Calculated properties

compound	symmetry	system	observed	method	remark	result
Li2CdPbO4	P2/m	-	-	DFT-r2SCAN	-	hole conductivity effective mass (directional harmonic mean) 1.088 m0
yttrium rhodium hydride (YRhH6)	R-3m	-3% uniaxial strain along [0001], other dimensions held	-	PBE0	-	calculated E_gap 2.6 eV
strontium chromium fluoride (SrCrF4)	I4/mcm	spins ferromagnetic	-	PBEsol+SOC	-	largest local magnetic moment (spin contribution) 3.634 μ_B; largest orbital moment magnitude on any atom 0.015 μ_B
C10H14O4Pt	P-1	at 1.5 GPa	-	DFT (LDA)	-	m_e* 2.14 m0
Sr4CaZn	P4/mmm	-	-	PET-OMAD-S (machine-learned potential)	-	average volume per atom 42 A^3/atom
Hf-Zr-Li compound HfZr2Li3	I4/mmm	-	-	DFT-r2SCAN	-	average volume per atom 19 A^3/atom
Hf-Pd-Al compound HfPd6Al	Cmmm	Cmmm order	-	DFT-r2SCAN	-	calculated E_gap 0.0 eV
zinc hafnium nitride (ZnHfN2)	I41/amd	-	-	DFT-r2SCAN	-	lattice parameter a 4.342 angstrom; cell length c 9.574 angstrom; mass density 10.01 g/cm³; average nearest-neighbor distance ⟨d_NN⟩ 2.179 angstrom
potassium iron oxide (K6Fe2O5)	Cm	+0.8% uniaxial strain along [001]	-	DFT-PBEsol	-	calculated E_gap 1.4 eV
Ni-Pd-Ti compound NiPdTi2	Pm	-	-	PBEsol+SOC	-	electronic density of states near the Fermi level (within about 0.2 eV) 1.066 states/eV per atom
MgIrRhAl	F-43m	-	-	DFT (LDA)	-	electronic density of states near the Fermi level (within about 0.2 eV) 0.256 states/eV per atom; mean Fermi velocity ⟨v_F⟩ 9.619 10⁵ m/s
cesium sodium chloride (CsNa4Cl5)	Immm	-	-	DFT (LDA)	-	calculated E_gap 4.3 eV
C12H4F4Cl2Se2	P-1	-1% uniaxial strain along [010]	-	rVV10	-	calculated lowest direct bandgap 1.458 eV
In-Bi compound InBi	P4/nmm	+3% biaxial strain in the (100) plane	-	WC	doubtful	mean Fermi velocity ⟨v_F⟩ 6.644 10⁵ m/s
Ta4ReS10	Cm	-	-	r2SCAN+rVV10	-	electronic density of states near the Fermi level (within about 0.4 eV) 0.382 states/eV per atom
Fe-Ir-Ni compound FeIr3Ni2	Cmmm	-	-	SevenNet-0 (machine-learned potential)	-	wavenumber of the lowest-lying optical phonon at the Brillouin zone centre (negative if imaginary) 103.9 cm^-1
calcium nickel oxide (CaNiO2)	P4/mmm	-	-	DFT-PBEsol	-	average volume per atom 11 A^3/atom
Zn4SSeTe2	I-42m	-	-	Stillinger-Weber (force field)	-	stiffness matrix element C44 37.47 GPa; VRH Poisson's ratio 0.324; isotropic aggregate V_P 4.909 km/s; polycrystalline transverse sound velocity 2.507 km/s; elastic-constant Debye temperature T_D 286.3 K
IrCuAl2	Cmme	-2.4% uniaxial strain along [010], other dimensions held	-	HSEsol	-	calculated E_gap 0.0 eV
ZnS	P3m1	-1% biaxial strain in the (10-10) plane	unstrained ZnS (16-layer polytype, P63mc): volume = 19.78 Å³/atom (diffraction)	PET-OMAD-S (machine-learned potential)	-	average volume per atom 19 A^3/atom
calcium bismuth oxide (Ca5Bi2O2)	P4/mmm	-	-	MS-B86bl	-	hole conductivity effective mass (directional harmonic mean) 0.205 m0
iron tungsten phosphide (FeWP2)	P63/mmc	-	-	DFT-r2SCAN	-	calculated E_gap 0.0 eV
magnesium cerium neodymium silicide (Mg4CeNdSi4)	I4/mmm	+2.25% shear strain between [110] and [001]	-	MS-PBEl	-	electronic density of states near the Fermi level (within about 0.2 eV) 0.691 states/eV per atom; DOS spin polarization near E_F 57.52 %; largest local magnetic moment (spin contribution) 2.841 μ_B
Si3Ge7	I-4m2	+2.4% uniaxial strain along [100], other dimensions held	-	PET-OMAD-S (machine-learned potential)	-	E_strained − E_unstrained 5.062 meV atom⁻¹; axial stress under uniaxial loading (tensile positive) 3.034 GPa